According to r²SCAN, YMn₂Ga₂C (P4/mmm) has a lattice constant a of 4.024 Å, a lattice constant c of 5.541 Å, a density of 6.482 g/cm³, a mean distance to the nearest neighbour of 2.279 Å, a shortest distance from Y to its first shell of neighbours of 2.770 Å and a longest distance from Y to its first shell of neighbours of 3.424 Å. According to r²SCAN, ScHfMo₄ (F4̄3m) (pressurized to 5 GPa) has a lattice constant a of 7.491 Å, a density of 9.595 g/cm³, a mean distance to the nearest neighbour of 2.798 Å, a shortest distance from Sc to its first shell of neighbours of 3.105 Å, a longest distance from Sc to its first shell of neighbours of 3.244 Å and a change in volume of -2.517 %. According to HSE06, B₄PAsSb₂ (R3m) ([112̄0] axis strained uniaxially by -1%) has a lattice constant a of 3.495 Å, a lattice constant c of 34.41 Å, a density of 5.405 g/cm³, a mean distance to the nearest neighbour of 2.066 Å, a shortest distance from Sb to its first shell of neighbours of 2.175 Å and a longest distance from Sb to its first shell of neighbours of 2.279 Å. As measured, GaN (F-43m) has a = 4.52 Å (3C, 298 K) and a density of 6.02 g/cm³ (zinc blende, 300 K, X-ray density). According to r²SCAN, zinc-blende GaN (F-43m) has a lattice constant a of 4.506 Å, a density of 6.077 g/cm³, a mean distance to the nearest neighbour of 1.951 Å, a shortest distance from N to its first shell of neighbours of 1.951 Å and a longest distance from N to its first shell of neighbours of 1.951 Å. According to r²SCAN, Ti4NbMo3C4 (R3m) has a lattice constant a of 5.990 Å, a lattice constant c of 14.95 Å, a density of 6.654 g/cm³ and a mean distance to the nearest neighbour of 2.105 Å. At the r²SCAN level, LuCoSi (P4/nmm) shows a lattice constant a of 3.846 Å, a lattice constant c of 6.574 Å, a density of 8.949 g/cm³, a mean distance to the nearest neighbour of 2.492 Å and a mean distance from Lu to its 8 nearest neighbours of 2.846 Å. According to r²SCAN, Y₂CN₂O₂ (P6₃/mmc) has a lattice constant a of 3.707 Å, a lattice constant c of 16.37 Å, a density of 4.259 g/cm³, a mean distance to the nearest neighbour of 1.797 Å, a shortest distance from O to its first shell of neighbours of 2.225 Å and a longest distance from O to its first shell of neighbours of 2.296 Å. At the r²SCAN level, CoNi₂ (I4/mmm) (-1% (001) biaxial strain) shows a lattice constant a of 2.422 Å, a lattice constant c of 10.69 Å, a density of 9.339 g/cm³, a mean distance to the nearest neighbour of 2.422 Å, a shortest distance from Ni to its first shell of neighbours of 2.422 Å and a longest distance from Ni to its first shell of neighbours of 2.479 Å. At the HSE06 level, AlIn3N2PAs (P1) (-1% uniaxial strain along [001]) shows a lattice constant a of 5.343 Å, a lattice constant b of 5.455 Å, a lattice constant c of 6.302 Å, a density of 5.584 g/cm³, a mean distance to the nearest neighbour of 2.139 Å and a shortest distance from In to its first shell of neighbours of 2.194 Å. At the PBEsol level, Hf₂Pt₃ (I4/mmm) shows a lattice constant a of 3.446 Å, a lattice constant c of 14.56 Å, a density of 18.10 g/cm³ and a mean distance to the nearest neighbour of 2.755 Å. At the r²SCAN level, Y₃Ru₂Ni (P4/mmm) shows a lattice constant a of 3.408 Å, a lattice constant c of 10.03 Å, a density of 7.524 g/cm³ and a mean distance to the nearest neighbour of 2.914 Å. At the PBEsol level, InSn₂Te₃ (P3̄m1) shows a lattice constant a of 4.416 Å, a lattice constant c of 10.80 Å, a density of 6.689 g/cm³ and a mean distance to the nearest neighbour of 3.117 Å. According to r2SCAN+rVV10, SnTeS₄ (P2/m) has a lattice constant a of 5.958 Å, a lattice constant b of 3.724 Å, a lattice constant c of 6.477 Å, a density of 4.328 g/cm³, a mean distance to the nearest neighbour of 2.598 Å and a β of the conventional cell of 90.08 °. According to r²SCAN, Ge₃C (R3̄m) (+0.8% (0001) biaxial strain) has a lattice constant a of 3.670 Å, a lattice constant c of 36.03 Å, a density of 5.450 g/cm³, a mean distance to the nearest neighbour of 2.131 Å, a shortest distance from C to its first shell of neighbours of 1.992 Å and a longest distance from C to its first shell of neighbours of 2.200 Å. In experiments on ZnAs (Pbca), a = 5.661, b = 7.277, c = 7.56 Å (100 K, diffraction, on the paper's own axes). According to r²SCAN, zinc monoarsenide (Pbca) has a lattice constant a of 5.677 Å, a lattice constant b of 7.240 Å, a lattice constant c of 7.561 Å, a density of 5.997 g/cm³, a mean distance to the nearest neighbour of 2.447 Å and a shortest distance from As to its first shell of neighbours of 2.426 Å. When unstrained SiO2 (phase not stated) is measured, the density is 2.6 g/cm³ (not fused silica). According to r²SCAN, silicon(IV) oxide (Ibam) ([100] axis strained uniaxially by -2.4%) has a lattice constant a of 4.733 Å, a lattice constant b of 10.74 Å, a lattice constant c of 8.930 Å, a density of 2.636 g/cm³, a mean distance to the nearest neighbour of 1.608 Å and a shortest distance from O to its first shell of neighbours of 1.606 Å. When Ba2InTaO6 (Fm-3m) is measured, a = 8.281 Å. At the r²SCAN level, double perovskite barium indium tantalate shows a lattice constant a of 8.305 Å, a density of 7.728 g/cm³ and a mean distance to the nearest neighbour of 2.197 Å. Measurements on AgAlSe2 (chalcopyrite, I-42d) find a density of 5.07 g/cm³ (X-ray). According to r²SCAN, AgAlSe2 (P-4m2) has a lattice constant a of 3.938 Å, a lattice constant c of 6.329 Å, a density of 4.953 g/cm³, a mean distance to the nearest neighbour of 2.471 Å, a shortest distance from Al to its first shell of neighbours of 2.412 Å and a longest distance from Al to its first shell of neighbours of 2.412 Å. According to r²SCAN, BaAg₂GeSi (Fmm2) has a lattice constant a of 6.499 Å, a lattice constant b of 6.498 Å, a density of 6.737 g/cm³, a mean distance to the nearest neighbour of 2.730 Å and a mean distance from Ba to its 16 nearest neighbours of 3.488 Å. At the PBEsol level, V₂Pd (Fmmm) shows a lattice constant a of 3.287 Å, a lattice constant b of 4.066 Å, a lattice constant c of 12.10 Å, a density of 8.556 g/cm³ and a mean distance to the nearest neighbour of 2.562 Å. According to r2SCAN+D3(BJ), tetraarsenic triselenide (R3̄m) ([11̄00] axis strained uniaxially by +1.5%) has a lattice constant a of 3.788 Å, a lattice constant c of 38.90 Å, a density of 5.580 g/cm³, a mean distance to the nearest neighbour of 2.611 Å, a shortest distance from As to its first shell of neighbours of 2.530 Å and a longest distance from As to its first shell of neighbours of 2.785 Å. According to HSE06, CsRbTe₂ (Pmc2₁) (+2% (001) biaxial strain) has a lattice constant a of 5.091 Å, a lattice constant b of 6.328 Å, a lattice constant c of 11.26 Å, a density of 4.338 g/cm³, a mean distance to the nearest neighbour of 3.284 Å and a shortest distance from Rb to its first shell of neighbours of 3.692 Å. As measured, Cu3SbSe4 (I-42m) has a = 5.654, c = 11.256 Å (tetragonal) and a density of 6 g/cm³ (298 K, pycnometric). According to r²SCAN, Cu₃SbSe₄ (I4̄2m) has a lattice constant a of 5.663 Å, a lattice constant c of 11.29 Å, a density of 5.761 g/cm³, a mean distance to the nearest neighbour of 2.426 Å and a mean distance from Cu to its 4 nearest neighbours of 2.401 Å. At the r²SCAN level, LaRh₂Zn₃ (P6/mmm) ([11̄00] axis strained uniaxially by +1%) shows a lattice constant a of 5.467 Å, a lattice constant c of 4.086 Å, a density of 8.550 g/cm³, a mean distance to the nearest neighbour of 2.670 Å, a shortest distance from Rh to its first shell of neighbours of 2.578 Å and a longest distance from Rh to its first shell of neighbours of 2.578 Å. According to HSE06+D3, Sc₂CF₂ (R3̄m) (+2.25% (0001) biaxial strain) has a lattice constant a of 3.335 Å, a lattice constant c of 21.37 Å, a density of 3.385 g/cm³, a mean distance to the nearest neighbour of 2.236 Å, a shortest distance from C to its first shell of neighbours of 2.293 Å and a longest distance from C to its first shell of neighbours of 2.293 Å. At the r²SCAN level, Mg₃Cu₂Tl (P4/mmm) (remark: doubtful: the k-mesh, or the interpolation on it, may be too coarse) shows a lattice constant a of 3.143 Å and a lattice constant c of 11.04 Å. At the r2SCAN+D3(BJ) level, MgPb₂I₆ (C2/m) ([010] axis strained uniaxially by -1.5%) shows a lattice constant a of 16.41 Å, a lattice constant b of 4.337 Å, a lattice constant c of 10.49 Å, a density of 5.488 g/cm³, a mean distance to the nearest neighbour of 3.067 Å and a shortest distance from Mg to its first shell of neighbours of 2.941 Å. According to r²SCAN, ZrCo₂P₂ (P3̄m1) (pressurized to 4.5 GPa) has a lattice constant a of 3.615 Å, a lattice constant c of 6.005 Å, a density of 6.621 g/cm³, a mean distance to the nearest neighbour of 2.257 Å, a shortest distance from Co to its first shell of neighbours of 2.157 Å and a longest distance from Co to its first shell of neighbours of 2.177 Å. At the r²SCAN level, SbSO (I4/mmm) ([110] axis strained uniaxially by -1%) shows a lattice constant a of 3.808 Å, a lattice constant c of 14.38 Å, a density of 5.411 g/cm³, a mean distance to the nearest neighbour of 2.198 Å, a shortest distance from O to its first shell of neighbours of 2.270 Å and a longest distance from O to its first shell of neighbours of 2.270 Å. According to r²SCAN, LaLuNb2O8 (Cm) (+2% biaxial strain in the (001) plane) has a lattice constant a of 15.23 Å, a lattice constant b of 3.968 Å, a lattice constant c of 5.445 Å, a density of 6.340 g/cm³, a mean distance to the nearest neighbour of 2.003 Å and a shortest distance from O to its first shell of neighbours of 1.820 Å. According to r²SCAN, Cs₂KInCl₆ (R3̄) has a lattice constant a of 7.827 Å, a lattice constant c of 18.68 Å, a density of 3.180 g/cm³ and a mean distance to the nearest neighbour of 2.792 Å. At the r²SCAN level, K₄SiGeP₄ (I222) ([001] axis strained uniaxially by +1%) shows a lattice constant a of 6.215 Å, a lattice constant b of 6.844 Å, a lattice constant c of 13.15 Å, a density of 2.263 g/cm³, a mean distance to the nearest neighbour of 2.713 Å and a shortest distance from Ge to its first shell of neighbours of 2.348 Å.